Calculated properties

compound  space group  case  functional  remark  result  measured
BaAu2InSn  P4/nmm  (1 1 0) surface plane, 4.9 Å thick film  r2SCAN meta-GGA  -  calculated band gap 0.00 eV  -
Hf2Au3  P4/nmm  (1 0 0) surface plane, 7.0 Å thick film  r2SCAN meta-GGA  -  work function 3.99 eV  -
WPd7  I4/mmm  Cu substituting for Pd (next to 8 Pd and 4 W), 7.14% Cu  r2SCAN meta-GGA  -  lattice constant a 3.922 Å; lattice constant c 15.34 Å; mean distance from the doped site to its 12 nearest neighbours 2.688 Å; change in volume per atom -1.026 %  -
SnBr2  P6_3/m  -  HSE12s  -  calculated smallest direct gap 3.266 eV  SnBr2 (Pnma): band gap 3.4 eV (powder, 300 K, diffuse reflectance)
CuSO4  -  neutral Cu vacancy in a sheet, 24-atom cell  DFT (PBEsol)  -  net spin moment of the cell 1 μB; largest spin moment on one atom 0.547 μB  -
CaAuBiSe3  P2_1/m  (0 0 1) surface plane, 9.5 Å thick film  r2SCAN meta-GGA  -  electron affinity 4.62 eV  -
Zn2Sn2NAs3  C2  germanium dopant on an arsenic site (Ge_As) (site 1 of 2), sublattice concentration 1/12  r2SCAN+D3(BJ)-ATM  -  net spin moment of the cell 0.968 μB; largest spin moment on one atom 0.234 μB  -
Sc6As5Te  C2/m  neutral tellurium antisite on the arsenic site (Te_As) (site 1 of 3), calculated in a cell of 36 atoms  HISS  doubtful: the average over energy may be far from the value at the Fermi level itself, and can even change the other way  density of states within about 0.4 eV of the Fermi level 0.195 states/eV per atom  -
Zr6B2CS3  C2/m  (1 0 0) surface plane, 7.5 Å thick film  r2SCAN+SOC  doubtful  density of states within about 0.2 eV of the Fermi level 0.247 states/eV per atom  -
Mn2Ga2Se5  P-3m1  freestanding sheet, 1-layer  r2SCAN meta-GGA  not the ground state  ionization energy 4.10 eV  -
Hf5TiSn2Ge  Amm2  -  r2SCAN meta-GGA  -  volume 20.5 Å³ per atom  -
RbSc5Te7Se  Cm  -  r2SCAN meta-GGA  -  hole mass (harmonic mean over directions) 0.269 m_e; energy of mixing from RbSc5Te8 and RbSc5Se8 in the C2/m structure -4.119 meV/atom  -
Ba2Ca2SbBiS  I4mm  -  DFT (PBEsol)  -  elastic constant C33 79.13 GPa; elastic constant C44 15.44 GPa; Poisson's ratio (Hill average) 0.232; longitudinal speed of sound in a polycrystal 3.735 km/s; transverse speed of sound in a polycrystal 2.205 km/s; elastic Debye temperature 223.2 K  -
Ga3AlPAs3  Pmm2  mercury dopant on an aluminum site (Hg_Al), sublattice concentration 1/4  WC  doubtful: it includes the strain energy of another functional's geometry  substitution energy 1.76 eV  -
La2Pd4Ga3Si  C222  -  DFT (PBEsol)  -  density of states within about 0.4 eV of the Fermi level 0.599 states/eV per atom  -
YPd3Au4  C2/m  -  HSE06 hybrid DFT  -  density of states within about 0.4 eV of the Fermi level 0.365 states/eV per atom  -
GdNi4As2  P4_2/mnm  (0 0 1) surface plane, 9.3 Å thick film  HSE06 hybrid DFT  -  magnetic moment 1.41 μB per atom  -
Ge3O4  -  (010)-cut slab, t ≈ 12 Å, outermost O atoms replaced with Se  HSE06 hybrid DFT  doubtful  work function 4.95 eV  -
Ti2TaMn3  P4/mmm  (1 1 0) surface plane, 8.4 Å thick film  r2SCAN meta-GGA  doubtful  density of states within about 0.2 eV of the Fermi level 0.808 states/eV per atom; spin polarisation near the Fermi level -50.40 %; largest spin moment on one atom 3.299 μB  -
TaNb3Mo  P-1  (100) surface, 10.3 Å film  HSE06 hybrid DFT  -  calculated band gap 0.00 eV  -
In2AlP3  C2  tin dopant on an indium site (Sn_In) (site 2 of 3), sublattice concentration 1/16  HSE06 hybrid DFT  -  calculated widest gap near the Fermi level 1.976 eV; calculated gap between filled and empty levels 0.000 eV  -
TaW4Mo4  I4/mmm  (1 0 0) surface plane, 18.9 Å thick film  HSE06 hybrid DFT  -  calculated band gap 0.00 eV  -
VMn2As  Fm-3m  (1 1 0) surface plane, 16.0 Å thick film  DFT (PBEsol)  doubtful  magnetic moment 0.14 μB per atom  -
Rb2TeBr3ClI2  Cm  -  PET-MAD-S 1.6 (machine-learned potential)  -  shear modulus (Hill average) 4.41 GPa; Young's modulus (Hill average) 11.63 GPa; highest zone-centre vibration of the computed cell 237.3 cm⁻¹; energy of mixing from Rb2TeBr4I2 and Rb2TeCl4I2 in the I4/m structure 0.794 meV/atom; Poisson's ratio (Hill average) 0.319; longitudinal speed of sound in a polycrystal 2.035 km/s  -